{"compound": "hexagonal ZrC", "space_group": "P6₃mc", "method": "r2SCAN", "cell length a [Å]": 3.644, "c-axis length [Å]": 17.12}
{"compound": "orthorhombic ScNbO₄", "space_group": "Pmc2₁", "system": "tantalum on the niobium site (TaNb), site fraction 1/4", "method": "PBE", "cell length a [Å]": 3.349, "unit-cell edge length b [Å]": 5.380, "c-axis length [Å]": 7.511, "mean dopant-site bond length (CN = 7) [Å]": 2.082, "relative change in volume per atom [%]": 0.027}
{"compound": "monoclinic TiMoIr₃Co₃", "space_group": "Pm", "method": "PBE", "cell length a [Å]": 5.331, "unit-cell edge length b [Å]": 4.263, "c-axis length [Å]": 5.338, "β angle of the conventional unit cell [°]": 119.7}
{"compound": "orthorhombic Fe₃NiB₂", "space_group": "Fmm2", "method": "PBEsol", "cell length a [Å]": 4.164, "unit-cell edge length b [Å]": 7.036, "c-axis length [Å]": 7.094, "mass per unit volume [g/cm³]": 7.920, "nearest-neighbor distance averaged over all atoms [Å]": 2.118, "shortest interatomic distance [Å]": 2.082}
{"compound": "trigonal CrPtSe₄", "space_group": "P3̄m1", "system": "antimony on the selenium site (SbSe) (next to 3 Cr), site fraction 1/16", "method": "rev-vdW-DF2", "cell length a [Å]": 3.682, "c-axis length [Å]": 10.65, "mean dopant-site bond length (CN = 3) [Å]": 2.758, "relative change in volume per atom [%]": 1.711}
{"compound": "Li2TaNbO6", "space_group": "R3", "method": "r2SCAN", "cell length a [Å]": 5.136, "c-axis length [Å]": 13.84}
{"compound": "Cu2Al3", "space_group": "P-3m1", "measured": "a = 4.106, c = 5.094 Å (τ3)", "method": "PBE", "cell length a [Å]": 4.136, "c-axis length [Å]": 5.037, "mass per unit volume [g/cm³]": 4.628, "nearest-neighbor distance averaged over all atoms [Å]": 2.475, "shortest interatomic distance [Å]": 2.463}
{"compound": "tetragonal ordered Sr₀.₆₂₅Ca₀.₃₇₅", "space_group": "I4/mmm", "system": "barium on the calcium site (BaCa) (next to 2 Ca and 10 Sr), site fraction 1/12", "method": "PBE", "cell length a [Å]": 8.362, "c-axis length [Å]": 11.53, "mean dopant-site bond length (CN = 12) [Å]": 4.219, "relative change in volume per atom [%]": 1.253}
{"compound": "cubic Li₂AuGa", "space_group": "F4̄3m", "system": "silicon on the gallium site (SiGa), site fraction 1/8", "method": "r2SCAN", "cell length a [Å]": 6.144, "mean dopant-site bond length (CN = 8) [Å]": 2.613, "relative change in volume per atom [%]": -0.925}
{"compound": "monoclinic Co₆Pd", "space_group": "C2/m", "method": "PBEsol", "cell length a [Å]": 7.925, "unit-cell edge length b [Å]": 3.539, "c-axis length [Å]": 5.602, "mass per unit volume [g/cm³]": 9.818, "nearest-neighbor distance averaged over all atoms [Å]": 2.420, "β angle of the conventional unit cell [°]": 97.97}
{"compound": "trigonal InGa₂N₃", "space_group": "P3m1", "system": "carbon on the nitrogen site (CN) (site 2 of 6), site fraction 1/18", "method": "PBE", "cell length a [Å]": 3.337, "c-axis length [Å]": 16.48, "mean dopant-site bond length (CN = 4) [Å]": 2.005, "relative change in volume per atom [%]": 0.563}
{"compound": "D022 TaPd₃", "measured": "a = 3.89 Å (TiAl3 type (DO22))", "method": "PBE", "cell length a [Å]": 3.925, "c-axis length [Å]": 8.067, "mass per unit volume [g/cm³]": 13.37, "nearest-neighbor distance averaged over all atoms [Å]": 2.776, "shortest interatomic distance [Å]": 2.776}
{"compound": "tetragonal LuOs₂Si₂", "space_group": "I4/mmm", "measured": "a = 4.12, c = 9.573 Å", "method": "PBEsol", "cell length a [Å]": 4.110, "c-axis length [Å]": 9.536, "mass per unit volume [g/cm³]": 12.61, "nearest-neighbor distance averaged over all atoms [Å]": 2.528, "shortest interatomic distance [Å]": 2.375}
{"compound": "SiGe3N4O2", "space_group": "P1", "system": "S substituting for N (site 2 of 4), 1 in 12", "method": "PBE", "cell length a [Å]": 5.161, "unit-cell edge length b [Å]": 5.632, "c-axis length [Å]": 5.501, "mean dopant-site bond length (CN = 3) [Å]": 2.292, "relative change in volume per atom [%]": 3.202}
{"compound": "rhombohedral SnPt₂Se₆", "space_group": "R3̄", "method": "PBE+D3(BJ)", "cell length a [Å]": 6.588, "c-axis length [Å]": 15.50}
{"compound": "ZnSnO2", "space_group": "Pm", "system": "N substituting for O (3-fold site), 25% N", "method": "PBE", "cell length a [Å]": 3.391, "unit-cell edge length b [Å]": 3.525, "c-axis length [Å]": 5.017, "mean dopant-site bond length (CN = 3) [Å]": 2.087, "relative change in volume per atom [%]": -4.875}
{"compound": "trigonal Mg₃Cd₃S₅Se", "space_group": "P3m1", "method": "PBEsol", "cell length a [Å]": 3.778, "c-axis length [Å]": 18.52}
{"compound": "trigonal SbAlSe₃", "space_group": "P3m1", "method": "PBE+D3(BJ)", "cell length a [Å]": 3.927, "c-axis length [Å]": 9.760}
{"compound": "NiO", "space_group": "R-3m", "system": "N substituting for O, 1 in 14", "method": "PBEsol", "cell length a [Å]": 2.916, "c-axis length [Å]": 7.075, "mean dopant-site bond length (CN = 6) [Å]": 1.951, "relative change in volume per atom [%]": -0.678}
{"compound": "trigonal GeBi₂Sb₂Te₇", "space_group": "P3m1", "system": "lead on the antimony site (PbSb) (site 2 of 2), Pb doping level: 25%", "method": "rev-vdW-DF2", "cell length a [Å]": 4.331, "mean dopant-site bond length (CN = 6) [Å]": 3.243, "relative change in volume per atom [%]": 0.203}
{"compound": "tetragonal Fe₂Co₃Ni₃", "space_group": "P4̄m2", "system": "lithium on the nickel site (LiNi) (next to 4 Co, 4 Fe and 4 Ni), Li doping level: 16.7%", "method": "PBEsol", "cell length a [Å]": 3.517, "c-axis length [Å]": 6.835, "mean dopant-site bond length (CN = 12) [Å]": 2.473, "relative change in volume per atom [%]": 0.097}
{"compound": "trigonal BeZnSeTe", "space_group": "P3m1", "system": "aluminum on the beryllium site (AlBe), site fraction 1/9", "method": "PBE", "cell length a [Å]": 4.051, "c-axis length [Å]": 6.656, "mean dopant-site bond length (CN = 4) [Å]": 2.600, "relative change in volume per atom [%]": 2.417}
{"compound": "monoclinic ordered In₀.₇₅Ga₀.₂₅P", "space_group": "Cm", "method": "r2SCAN", "cell length a [Å]": 15.18, "unit-cell edge length b [Å]": 4.083, "c-axis length [Å]": 7.080, "mass per unit volume [g/cm³]": 4.596, "nearest-neighbor distance averaged over all atoms [Å]": 2.461, "β angle of the conventional unit cell [°]": 117.6}
{"compound": "2H-WSSe", "space_group": "P6₃mc", "system": "chlorine on the sulfur site (ClS), site fraction 1/8", "method": "r2SCAN+D3(BJ)", "cell length a [Å]": 3.232, "c-axis length [Å]": 12.72, "mean dopant-site bond length (CN = 3) [Å]": 2.525, "relative change in volume per atom [%]": 0.083}